Simulation summary

Within HSE06@PBE, YLaO$_{3}$ [No. 156] is found to have a calculated band gap of 5.9 eV.
Within GGA-PBEsol, a neutral Sc antisite on the Ta site (ScTa) in TaScO$_{4}$ [No. 65] (24-atom simulation cell, -1.6% equibiaxial strain parallel to (001), a {001} plane of the underlying tetragonal lattice) (remark: doubtful: the moment doesn't fit the electron count, so bands are partly filled on this k-mesh) is found to have a net spin moment of the cell of 0.888 μB and a largest spin moment on one atom of 0.190 μB.
Within BLYP, fluorite-type CoSi$_{2}$ is found to have a density of states within about 0.4 eV of the Fermi level of 0.347 states/eV per atom.
Bi3AlO6 (bismuth aluminum oxide) [R3] was studied in GGA-PBE, where its volume equals 15 Å³ per atom.
Within DFT-LDA, AlScN$_{2}$(10$\bar{1}$0) [No. 166] (5.2 Å thick layer) is found to have a work function of 4.3 eV.
The (010) surface of WP2 [Cmc21] (5.6 Å film) was studied in GGA-PBEsol, where its density of states within about 0.2 eV of the Fermi level equals 0.799 states/eV per atom.
A neutral Se vacancy in a sheet of GaSe (36-atom cell) was studied in GGA-PBE, where its ionization potential equals 5.4 eV.
Within GGA-PBEsol, Sn$_{2}$SiGeSe$_{8}$ [No. 2] (remark: doubtful: the cell and its end members may not have kept one structure) is found to have an energy of mixing from SnGeSe4 and SnSiSe4 in the P21/c structure of -2.023 meV/atom.
Cs3La3Si2I4 [Cc] was studied in GGA-PBE, where its energy of formation equals -0.9 eV per atom.
A neutral Ga-on-Se antisite in a sheet of Ga2SeS (32-atom cell, from the pure elements) was studied in GGA-PBEsol, where its defect formation energy equals 3.3 eV.
Within GGA-PBEsol, Ca2Mg2OF6 [Pmmn] (remark: doubtful) is found to have a hole mass (harmonic mean over directions) of 8.236 m_e.
Ni$_{2}$AsI [No. 187] was studied in DFT-LDA (remark: without LO-TO splitting), where its top optical phonon equals 250 cm⁻¹.
A Ge-on-Si substitution (GeSi) (next to 4 Co) in NiCo$_{2}$Si$_{6}$ [No. 164] (substituted fraction x = 1/24) was studied in SevenNet-l3i5 (machine-learned potential), where its substitution energy equals 0.7 eV.
Within GGA-PBEsol, a neutral vacancy on the B sublattice (VB) in NiCoB [No. 69] (24-atom simulation cell, -2.4% equibiaxial strain parallel to (100), a {001} plane of the underlying tetragonal lattice) (remark: doubtful) is found to have a net spin moment of the cell of 6.861 μB.
Within PBEsol+D3(BJ), the (110) surface of orthorhombic tridymite (SiO$_{2}$) [No. 20] (13.0 Å thick layer) is found to have a calculated smallest direct gap of 2.096 eV. Experimentally, bulk SiO2 (P42/mnm) has an optical gap of 8.75 eV (single crystal, 290 K, optical absorption threshold).
Within MACE-MPA-0 (machine-learned potential), MgGeTiSnO$_{6}$ [No. 146] is found to have a shear modulus (Hill average) of 50.51 GPa, a Young's modulus (Hill average) of 131.9 GPa, an elastic constant C11 of 221.5 GPa, an elastic constant C12 of 103.7 GPa, an elastic constant C13 of 59.79 GPa and an elastic constant C33 of 158.1 GPa.
V$_{2}$FeMnO$_{7}$ [No. 5] was studied in GGA-PBE, where its lattice constant a equals 6.395 Å, its lattice constant b equals 8.690 Å and its lattice constant c equals 5.040 Å.
As substituting for N (next to 3 W and 2 Zr) in ZrWN2 [P-6m2] (1 in 16) was studied in GGA-PBEsol, where its lattice constant a equals 3.681 Å, its lattice constant c equals 4.467 Å, its mean distance from the doped site to its 5 nearest neighbours equals 2.437 Å and its change in volume per atom equals 4.282 %.
Within r2SCAN meta-GGA, Ge$_{2}$Si(11$\bar{2}$0) [No. 156] (d$_{slab}$ = 4.0 Å, hydrogen termination) (remark: doubtful: it includes the strain energy of another functional's geometry) is found to have a surface energy relative to the bulk and H2 molecules of 0.256 J/m².
Cs$_{2}$O$_{6}$BrCl [No. 8] was studied in PBE+D4, where its hole mass (harmonic mean over directions) equals 2.808 m_e.
Within PBE+D3, the (100) surface of Ba2CdAs2 [Cmc21] (9.1 Å film) is found to have an electron affinity of 2.9 eV.
An isolated sheet of BiSbTe$_{3}$ [No. 160] (2L) was studied in r2SCAN+rVV10 (remark: doubtful), where its ionization potential equals 5.1 eV.
Ge$_{4}$SiC$_{3}$(11$\bar{2}$0) [No. 156] (5.0 Å thick layer) was studied in GGA-PBE, where its calculated band gap equals 0.0 eV.
Within GGA-PBE, a B-on-Si substitution (BSi) (site 2 of 5) in Si$_{5}$C$_{2}$Ge$_{3}$ [No. 8] (substituted fraction x = 1/15) is found to have a lattice constant a of 6.449 Å, a lattice constant b of 3.533 Å, a lattice constant c of 15.17 Å, a mean distance from the doped site to its 4 nearest neighbours of 2.064 Å and a change in volume per atom of -0.038 %.
face-centered cubic Ni(001) (8.7 Å thick layer) was studied in revPBE (remark: doubtful), where its net moment equals 0.7 μB per atom.
A neutral Zr antisite on the Ti site (ZrTi) (site 1 of 2) in Ti$_{3}$ZrO$_{8}$ [No. 65] (48-site supercell, all Δμ = 0 relative to the elemental phases) was studied in PET-OMat-S (machine-learned potential), where its defect formation energy equals -1.1 eV.
The (100) surface of tetragonal SrTiO3 [I4/mcm] (11.1 Å film) was studied in GGA-PBE, where its electron affinity equals 3.6 eV. In the lab, SrTiO3 (Pm-3m) shows an electron affinity of 3.9 eV.
Pb$_{5}$SnO$_{8}$ [No. 94] was studied in r2SCAN meta-GGA, where its mean electron mass equals 0.39 electron masses.
CaLi$_{2}$Si(110) [No. 123] (10.0 Å thick layer) was studied in GGA-PBE, where its calculated band gap equals 0.0 eV.
Within SevenNet-0 (machine-learned potential), ZrHfSiGeO$_{8}$ [No. 3] is found to have a bulk modulus of 180 GPa.
Within HSE06@PBE, a Se-on-I substitution (SeI) (4-fold site) in Pb$_{2}$RbI$_{5}$ [No. 140] (10% Se-doped) is found to have a calculated widest gap near the Fermi level of 1.782 eV, a calculated gap between filled and empty levels of 0.993 eV, a net spin moment of the cell of 1 μB and a largest spin moment on one atom of 0.319 μB.
Within GGA-PBEsol, the (11-20) surface of GaAlSb2 [R3m] (6.5 Å film) is found to have a work function of 4.8 eV.